DFT results

Formula, Space group, Method, Result, lab value
F8Li2NpSr, "C2, No. 5", r2SCAN+U, magnetisation 0.22 T, -
GaNi6Ru, "Fmmm, No. 69", r2SCAN meta-GGA, magnetisation 0.59 T; spin polarisation at Fermi level -48 %, -
Cl6CrIn2Tl, "P2_1/c, No. 14", r2SCAN+U+rVV10, magnetisation 0.13 T, -
PuTe2Y, "R-3m, No. 166", r2SCAN+rVV10, magnetisation 0.57 T; spin polarisation at Fermi level 37 %, -
CuFe5O24P6, "R3, No. 146", r2SCAN+U, magnetisation 0.082 T, -
AlCo3Zr2, "P6_3/mmc, No. 194", r2SCAN meta-GGA, magnetisation 0.14 T; spin polarisation at Fermi level -9 %, -
Mn2PuS4, "Cmcm, No. 63", r2SCAN meta-GGA, magnetisation 1.20 T; spin polarisation at Fermi level 100 %, -
CrS6U2, "P2_1/c, No. 14", r2SCAN meta-GGA, magnetisation 0.38 T; spin polarisation at Fermi level 99 %, -
Cu2NiPt8, "C2/m, No. 12", r2SCAN meta-GGA, magnetisation 0.14 T; spin polarisation at Fermi level -17 %, -
Y2ZnGa2, C2/m, r2SCAN meta-GGA, magnetisation 0.060 T; spin polarisation at Fermi level 28 %, -
Eu(OH)Br, C2/m, r2SCAN meta-GGA, magnetisation 1.02 T, -
FePd3, "I4/mmm, No. 139", r2SCAN meta-GGA, magnetisation 0.89 T; spin polarisation at Fermi level -57 %, FePd3 (Pm-3m): saturation moment per atom 1.147 μB (experimental moment per unit cell)
CaLa7O24Sc8, "Pm, No. 6", r2SCAN meta-GGA, magnetisation 0.017 T; spin polarisation at Fermi level -52 %, -
Br6RbScTi, "C2/c, No. 15", r2SCAN+U+rVV10, magnetisation 0.075 T, -
O6PuRbSe, "P1, No. 1", r2SCAN+U, magnetisation 0.066 T, -
Eu3S8Si2, "R-3c, No. 167", r2SCAN meta-GGA, magnetisation 0.72 T; spin polarisation at Fermi level 100 %, -
IrNi3Zn, "P2_1/c, No. 14", r2SCAN meta-GGA, magnetisation 0.38 T; spin polarisation at Fermi level -30 %, -
CaNiY, "C2/m, No. 12", r2SCAN meta-GGA, magnetisation 0.036 T; spin polarisation at Fermi level -1 %, -
CoFe2Zr3, "P4/mmm, No. 123", r2SCAN meta-GGA, magnetisation 0.24 T; spin polarisation at Fermi level -19 %, -
Cl6CsPdSc, "P312, No. 149", r2SCAN+rVV10, magnetisation 0.083 T, -
Y2CuSn, P21/m, r2SCAN meta-GGA, magnetisation 0.10 T; spin polarisation at Fermi level 46 %, -
SeY, "P-6m2, No. 187", r2SCAN meta-GGA, magnetisation 0.21 T; spin polarisation at Fermi level -20 %, -
Rb3Ce2YS6, C2/m, r2SCAN+rVV10, magnetisation 0.068 T, -
Se4Ta2Te2V, "P3m1, No. 156", r2SCAN+rVV10, magnetisation 0.14 T; spin polarisation at Fermi level -51 %, -
ClI2Pu, "Immm, No. 71", r2SCAN+rVV10, magnetisation 0.36 T, -
Ba2GdNbO6, Fm-3m, r2SCAN meta-GGA, magnetisation 0.53 T, -
Gd2Pd6Si, "R-3m, No. 166", r2SCAN meta-GGA, magnetisation 1.05 T; spin polarisation at Fermi level 2 %, -
GaNi12Si3, "P4/mmm, No. 123", r2SCAN meta-GGA, magnetisation 0.11 T; spin polarisation at Fermi level -75 %, -
La4Mn3O12Ti, "P-1, No. 2", r2SCAN+U, magnetisation 0.60 T, -
Br8NpRbSn2, "P2/m, No. 10", r2SCAN+rVV10, magnetisation 0.11 T, -
KO6PtTe, "P312, No. 149", r2SCAN meta-GGA, magnetisation 0.082 T; spin polarisation at Fermi level -99 %, -
NiPdPt2, R-3m, r2SCAN meta-GGA, magnetisation 0.39 T; spin polarisation at Fermi level -25 %, -